Calculated properties

cubic SrTiO3 [Pm-3m, cubic] by RPBE => calculated largest gap near E_F 1.958 eV, calculated ε(lowest unoccupied) − ε(highest occupied) 1.958 eV [experimental value: band gap 3.2 eV (powder, photoelectrochemical photocurrent spectrum)]
CoAgAl2 [P4/mmm] by PET-OMat-S (machine-learned potential) => wavenumber of the lowest-lying optical phonon at the Brillouin zone centre (negative if imaginary) 81.33 1/cm
(100)-oriented ordered Ba0.5Sr0.5F2 surface [P4/nmm, tetragonal], 4.2 Å film by PBEsol => conduction band minimum below the vacuum level 1.06 eV
(110)-oriented Ba2AgSb surface [Fm-3m, cubic], 14.8 Å film by r2SCAN => conduction band minimum below the vacuum level 2.56 eV
trigonal Te [P3121], neutral Te vacancy, 27-atom cell by PBE+D3(BJ) => average outward displacement of the defect's nearest neighbors -0.211 Å, largest atomic shift in the host crystal 0.222 Å
Ge3C [P-4m2, tetragonal] by AM05 => DOS within ~0.4 eV of E_F 0.139 states/eV per atom, mixing energy relative to C and Ge in the Fd-3m structure 550.7 meV atom⁻¹
Pt4Ni3 [Cm, monoclinic], Ag_Ni (site 2 of 3), 16.7% Ag by PBEsol => DOS within ~0.4 eV of E_F 1.383 states/eV per atom, degree of spin polarisation around E_F -37.12 %, M_tot per cell 5.05 Bohr magnetons, highest spin magnetic moment among all atomic sites 0.747 Bohr magnetons
anti-Th3P4-type La4Sb3, B_i^{×}, 28-atom cell by WC => DOS within ~0.4 eV of E_F 0.788 states/eV per atom